First-principles data

Calculations on AuNO3 [R-3c] with PBEsol (remark: without LO-TO splitting) yield a highest phonon wavenumber at q = 0 (without LO–TO splitting) of 1217 cm-1. Calculations on Nb3WC2N2 [Pmm2] with HSE06 yield a density of states within about 0.2 eV of the Fermi energy of 0.366 states/eV per atom. Calculations on IrNiCu [I4mm] with PBEsol (remark: without LO-TO splitting) yield a highest phonon wavenumber at q = 0 (without LO–TO splitting) of 266 cm-1. Calculations on Mg₂SnPbS₂Se₂ [Cm] (under uniaxial strain of -2% in the [001] direction) with r2SCAN+rVV10+SOC yield a computed band gap of 1.06 eV. With PBEsol, we obtain for Sc₃Al₄Ge₂ [P-62m] an incompressibility of 92 GPa. With BEEF-vdW, we obtain for WTi₃Si₃Ge [Pm] (remark: doubtful: it includes the strain energy of another functional's geometry) a formation enthalpy of -0.32 eV/atom. With PBEsol, we obtain for In3Ga2Al2As7 [I-4m2] an elastic constant C33 of 93.80 GPa, an elastic constant C44 of 42.99 GPa, a Voigt-Reuss-Hill Poisson ratio ν_VRH of 0.276, an estimated Vickers hardness (empirical correlation) of 5.070 GPa, an isotropic aggregate VP of 4.634 km s⁻¹ and a polycrystalline shear wave velocity of 2.579 km s⁻¹. With r2SCAN+SOC, we obtain for CuAl3 [P21/m] a volume per atom of 14.6 Å³/atom. Calculations on Mo₄C₃ [R3m] with HSE12 yield a density of states within about 0.2 eV of the Fermi energy of 0.331 states/eV per atom. With r2SCAN, we obtain for Rb₅NaSOTe [P4mm] a static relative permittivity of 7.7. In the lab, CdCN2 (R-3m) shows a volume of 13.10 Å³/atom (diffraction). Calculations on CdCN₂ [C2/m] with PET-OMAD-S (machine-learned potential) yield a volume per atom of 13.1 Å³/atom. With PBEsol, we obtain for HfNiBi [F-43m] (+3% equibiaxial strain in (110), other strain components zero) (remark: without LO-TO splitting) a highest phonon wavenumber at q = 0 (without LO–TO splitting) of 174 cm-1.